DFT results

compound & space group & system & functional & remark & result & measured \\
\hline
Bi$_{2}$Te$_{3}$ (bismuth telluride) & R$\bar{3}$m & - & vdW-DF-C09 & - & cell volume per atom 34 Å3/atom & volume = 33.87 Å³/atom (diffraction) \\
CoVTe4 & P-6m2 & Mo substituting for V, 1 in 4 & LDA & doubtful: it includes the strain energy of another functional's geometry & energy of substitution 0.2 eV & - \\
TaWMoP$_{3}$ (tantalum tungsten molybdenum phosphide) & Cm & - & PET-OMAD-S (machine-learned potential) & - & formation energy -0.8 eV per atom & - \\
Cd2Hg3Se2Te3 & Cm & (010) surface, 9.2 Å film & PBE+D4 & - & electron affinity (EA) 4.1 eV & - \\
ordered Mg$_{0.5}$Zn$_{0.5}$O & P3m1 & Li$_\text{i}^{×}$, 32-atom simulation cell & PBE & - & max. displacement of host atoms 0.140 Å & - \\
GeSi2N4 & Pm & - & PBEsol & - & unit cell dimension a 7.766 Å; length of lattice vector b 2.977 Å; lattice constant c 7.794 Å; conventional unit-cell parameter β 119.6 ° & - \\
Li2GeWO6 & R-3 & - & HSE06@PBE & - & theoretical VBM–CBM gap 4.3 eV & - \\
YNbO$_{4}$ (yttrium niobium oxide) & P2$_{1}$ & - & MACE-MPA-0 (machine-learned potential) & - & minimum optical phonon frequency ω$_{min}$ at the Γ point (imaginary modes negative) 95.23 cm⁻¹ & - \\
CoNiGeSi & Pmc21 & (010) surface, 5.8 Å film & PBEsol & - & workfunction 4.4 eV & - \\
Al$_{4}$InP$_{3}$As$_{2}$(11$\bar{2}$0) surface & R3m & 8.0 Å slab & PBE+D3(BJ) & - & electron affinity (EA) 4.0 eV & - \\
Sn(0001) surface & P6$_{3}$/mmc & 7.7 Å thick hydrogen-passivated film & PBE & - & electron affinity (EA) 4.6 eV & - \\
Ta$_{2}$PdS$_{6}$ (tantalum palladium sulfide) & C2/m & 2D form, 2L & PBE & - & density of electronic states g(E) within roughly 0.2 eV on either side of the Fermi level 0.142 states/eV per atom & - \\
Be2TeSe & P-4m2 & - & PBE0@PBE & - & theoretical VBM–CBM gap 3.2 eV & - \\
Li$_{2}$TaNbO$_{6}$ (lithium tantalum niobium oxide) & R$\bar{3}$ & (11$\bar{2}$0) facet, 5.2 Å slab & PBEsol & - & E$_{surf}$ 1.0 J m-2 & - \\
NbS$_{2}$ (niobium sulfide) & - & Nb$_\text{S}^{×}$ in a sheet, S-rich environment, 36 atoms per supercell & PBEsol & - & E$_{form}$ 5.9 eV & - \\
matlockite-type BaFBr & - & V$_\text{Ba}^{×}$, 24-atom simulation cell & PBE & - & maximum site-projected spin moment 0.000 μB & - \\